[r2SCAN] ordered LaPtSi0.5Ge1.5 [No. 38]: N(E) within ~0.4 eV of E_F = 0.359 states/eV per atom, ΔH_mix relative to LaPtSi2 (Cmcm) and LaPtGe2 (Cmcm) = 25.07 meV per atom
[r2SCAN+SOC] CaZn2Ga3 [P6/mmm], Au substituting for Zn, 1 in 12: N(E) within ~0.4 eV of E_F = 0.313 states/eV per atom
[MS-PBEl] BaSc2S3 [No. 164], tantalum substitutional on scandium, 1/8 substitution: N(E) within ~0.4 eV of E_F = 0.415 states/eV per atom
[r2SCAN] Hf4BN2 [No. 63]: N(E) within ~0.4 eV of E_F = 0.333 states/eV per atom
[PBEsol] PtNi2Cu3Al6 [No. 99], cobalt substitutional on nickel (site 1 of 2), 1/8 substitution: N(E) within ~0.4 eV of E_F = 0.279 states/eV per atom
[PBEsol] Ca2Ni4InSi3 [P-4m2], neutral Ca vacancy, 30-atom cell: N(E) within ~0.4 eV of E_F = 0.591 states/eV per atom
[HSE12s] PtZn3 [Pm-3m], neutral O interstitial, 32-atom cell (remark: doubtful): N(E) within ~0.4 eV of E_F = 0.202 states/eV per atom
[PBEsol] D019 Fe3Sn [P63/mmc]: N(E) within ~0.4 eV of E_F = 0.763 states/eV per atom, spin polarisation in the vicinity of the Fermi level = -24.54 %, maximum local spin moment = 2.239 μB [measured: ordered moment = 2.2 μB (for Fe, saturation magnetisation)]